DFT results

Compound, Symmetry, System, observed, Functional, Remark, Result
tetragonal CdHgTe2, P-4m2, 8 GPa, -, GGA-PBEsol, without LO-TO splitting, highest Γ-point phonon frequency 192 cm-1
cubic NiSc, Pm-3m, -, volume 15.94 Å³/atom (diffraction), r2SCAN meta-GGA, -, average volume per atom 15.6 Å³ per atom
orthorhombic Cu2S3Si, Imm2, -, Cu2S3Si (Cc): band gap 2.56 eV (powder), BEEF-vdW, -, computed VBM–CBM gap 0.28 eV
O3-type CoNaO2, -, -, "thermal conductivity 37 W/(m K) (in the basal plane, 300 K)", GGA-PBEsol, doubtful: two programs disagree under PBEsol, lattice contribution to the c-axis thermal conductivity at 300 K 12.65 W/m-K
rhombohedral S2SnZn, R3m, -, -, DFT-LDA, -, average volume per atom 22.7 Å³ per atom
tetragonal Al8CoFeMn2, I4/mmm, -, -, GGA-PBEsol, -, mixing energy relative to MnFeAl4 and MnCoAl4 in the P4/mmm structure 6.026 meV atom⁻¹; ν_VRH 0.274; longitudinal wave velocity of the polycrystalline aggregate 7.273 km s⁻¹; S-wave velocity of the polycrystalline material 4.057 km s⁻¹; Θ_D (elastic) 575.5 K
rhombohedral CaSeTeY, R3m, -, -, GGA-PBEsol, -, average volume per atom 26.5 Å³ per atom
BaInGa3, I-4m2, -, -, GGA-PBEsol, without LO-TO splitting, highest Γ-point phonon frequency 209 cm-1
rhombohedral IrNi3Y2, R-3m, -, -, optB88-vdW, doubtful: it includes the strain energy of another functional's geometry, formation energy per atom -0.64 eV/atom
orthorhombic CaInIrLa, Amm2, -, -, r2SCAN meta-GGA, -, "N(E) within ~0.2 eV of E_F 0.579 states/eV per atom; ⟨v_F⟩ 3.804 10⁵ m/s; direction-averaged ω_p 3.282 eV; product of resistivity and electron mean free path, averaged over directions 21.52 10⁻¹⁶ Ω m²"
α-O, C2/m, -, -, HSE06+D3, -, maximum local spin moment 0.831 μB
monoclinic Cu2GeLa2Mg2Si3, C2, at the lattice parameters of Mg2La2Ag2Si3Ge, -, PET-MAD-S 1.6 (machine-learned potential), -, wavenumber of the lowest-lying optical phonon at the Brillouin zone centre (negative if imaginary) 53.10 cm-1
SnGe4Se4Te, R3m, -, -, TASK, -, directionally averaged hole effective mass (harmonic mean) 0.504 m_0
Mg2PtAuSb2, P-4m2, -, -, DFT-LDA, -, computed VBM–CBM gap 0.00 eV
tetragonal Au2Si2Y, I4/mmm, -, -, GGA-PBEsol, -, average volume per atom 18.0 Å³ per atom
tetragonal BaSe3, P-42_1m, 1 GPa, -, GGA-PBEsol, without LO-TO splitting, highest Γ-point phonon frequency 242 cm-1
monoclinic Nb4S5Se3, Cm, at the lattice parameters of Mo4S5Se3, -, r2SCAN+D3(BJ), -, N(E) within ~0.4 eV of E_F 0.669 states/eV per atom
CsAuClF2, C2/m, -, -, PBEsol+D3(BJ), -, average electron effective mass 4.42 m_0
trigonal Ag3F2H, P-3m1, -, -, r2SCAN meta-GGA, -, average volume per atom 12.9 Å³ per atom
InGa3As4, Pm, -, -, GGA-PBEsol, -, highest phonon frequency at q = 0 for the cell used in the calculation 260.6 cm-1
tetragonal Mo3Nb5, P4/mmm, "biaxial ε_∥ = -2%, (100) plane", -, GGA-PBEsol, -, average volume per atom 16.2 Å³ per atom
cubic Ni3W, Pm-3n, -, -, GGA-PBEsol, -, formation energy per atom -0.09 eV/atom
monoclinic Ca2Cu4O3Se, Cm, -, -, SevenNet-l3i5+D3(BJ) (machine-learned potential), -, average volume per atom 13.8 Å³ per atom
hexagonal CSi3, P-6m2, "(0001)-plane biaxial strain: +2.25%, cell clamped out of plane", -, SCAN+rVV10, -, N(E) within ~0.2 eV of E_F 0.111 states/eV per atom; energy difference ΔE with respect to the unstrained lattice 13.10 meV atom⁻¹; average of the two in-plane principal stresses (tension taken as positive) 6.212 GPa